HSE12s gives Na2AgAuSe2 (P-6m2) (on the lattice of Na2AgAuTe2) a calculated band gap of 0.0 eV.
vdW-DF-cx gives Cs<sub>2</sub>Rb<sub>2</sub>KCuSb<sub>2</sub> (R-3m, rhombohedral) ((10-10) biaxial strain, ε<sub>∥</sub> = +2%, ε<sub>⊥</sub> = 0) a calculated band gap of 0.6 eV.
PBEsol+SOC gives B2 CoFe (Pm-3m, cubic) (under uniaxial strain of +1.6% in the [001] direction) a calculated band gap of 0.0 eV. Measurements on unstrained CoFe (phase not stated) find a band gap of 0 eV (metallic, no gap).
DD-r²SCANH predicts that Rb<sub>2</sub>ZnCl<sub>2</sub>Br<sub>2</sub> (I4/mmm, tetragonal) has a calculated band gap of 5.7 eV.
GGA-PBEsol gives MnCoPdAu6 (Cm) a calculated band gap of 0.0 eV.
HSE gives HAlTeO5 (C2/c) a calculated band gap of 3.6 eV.
vdW-DF-cx predicts that CdZnS2 (P-4m2) (+1.6% biaxial strain in the (110) plane) has a calculated band gap of 1.5 eV.
GGA-PBEsol predicts that Pt<sub>3</sub>Zn<sub>4</sub> (R-3m, rhombohedral) has a calculated band gap of 0.0 eV.
r²SCAN gives SrCaCu<sub>4</sub>O<sub>4</sub> (I-4m2, tetragonal) a calculated band gap of 1.9 eV.
HSE06+D3 gives C<sub>8</sub>H<sub>6</sub>O<sub>4</sub>S<sub>2</sub>W (P-1, triclinic) (at a pressure of 2 GPa) a calculated band gap of 2.4 eV.
HSE12s gives LaPdZn (Pnma, orthorhombic) (under uniaxial strain of -1% in the [001] direction) a calculated band gap of 0.0 eV.
AM05 predicts that Sr<sub>4</sub>Ag<sub>3</sub>Sn (Pmm2, orthorhombic) ((001)-plane biaxial strain: +3%) has a calculated band gap of 0.0 eV.
HSEsol gives LiYbTe<sub>2</sub> (R-3m, rhombohedral) (remark: 4f levels left out) a calculated band gap of 1.5 eV.
GGA-PBEsol gives MgTaIr<sub>2</sub> (Fm-3m, cubic) a calculated band gap of 0.0 eV.
HSE12s predicts that IrCu<sub>15</sub> (P-6m2, hexagonal) has a calculated band gap of 0.0 eV.
HSEsol gives CsRbRuCl<sub>4</sub>Br<sub>2</sub> (I-4m2, tetragonal) (remark: doubtful: the run may have ended in a false, metastable or unconverged electronic or spin state) a calculated band gap of 0.0 eV.
ωB97X gives CdZrSi<sub>2</sub>O<sub>7</sub> (C2, monoclinic) a calculated band gap of 10.5 eV.
PBEsol+DMFT predicts that Ni7Cu2 (P-31m) (at 4 GPa) has a calculated band gap of 0.0 eV.
r²SCAN+D3(BJ) predicts that PdTeI<sub>2</sub> (P2<sub>1</sub>/m, monoclinic) (shear strain of +0.75% between the [100] and [010] directions) (remark: doubtful: this method may have relaxed the cell to another structure than the given one) has a calculated band gap of 0.0 eV.
HSE predicts that Ti3Bi2Sb (Cmcm) has a calculated band gap of 0.0 eV.
HSE12s predicts that Y<sub>5</sub>HfN<sub>6</sub> (C2/m, monoclinic) (at a pressure of 15 GPa) has a calculated band gap of 0.0 eV.
TM predicts that NbFeSb (P63mc) (remark: doubtful: the gap is so narrow that the bands may be crossed or inverted) has a calculated band gap of 0.0 eV. When NbFeSb (F-43m) is measured, the band gap is 0.41 eV (room-temperature FTIR reflectance).
optB88-vdW+SOC predicts that Ag<sub>5</sub>CoAl<sub>4</sub> (P4/mmm, tetragonal) has a calculated band gap of 0.0 eV.
HSE gives TlNO2 (P3121) (+2.4% biaxial strain in the (0001) plane, other dimensions held) a calculated band gap of 3.4 eV.
rev-vdW-DF2 gives MgSnS3 (R-3) a calculated band gap of 1.2 eV.
GGA-PBEsol gives Hg<sub>3</sub>Zn<sub>3</sub>Se<sub>4</sub>Te<sub>2</sub> (P3m1, trigonal) (under uniaxial strain of -4.5% in the [0001] direction) (remark: doubtful: the gap is so narrow that the bands may be crossed or inverted) a calculated band gap of 0.0 eV.
PBEsol0 gives layered hexagonal MgMoN<sub>2</sub> (under uniaxial strain of +0.5% in the [11-20] direction) a calculated band gap of 2.0 eV.
GGA-PBEsol gives Rb<sub>2</sub>LaSbTe<sub>3</sub>S (Pm, monoclinic) a calculated band gap of 1.4 eV.
rVV10 gives ZrCr<sub>2</sub>Se<sub>8</sub> (P-3m1, trigonal) (lattice parameters set to ZrMo<sub>2</sub>Se<sub>8</sub> values) a calculated band gap of 0.0 eV.
rev-vdW-DF2 predicts that In<sub>3</sub>Ag<sub>2</sub>Co<sub>2</sub>Sb<sub>3</sub> (P3m1, trigonal) has a calculated band gap of 0.0 eV.
r²SCAN gives BaInGaO<sub>4</sub> (Imma, orthorhombic) a calculated band gap of 1.9 eV.
HSE predicts that V<sub>2</sub>MnPd<sub>9</sub> (P4/mmm, tetragonal) (lattice parameters set to Nb<sub>2</sub>MnPd<sub>9</sub> values) has a calculated band gap of 0.0 eV.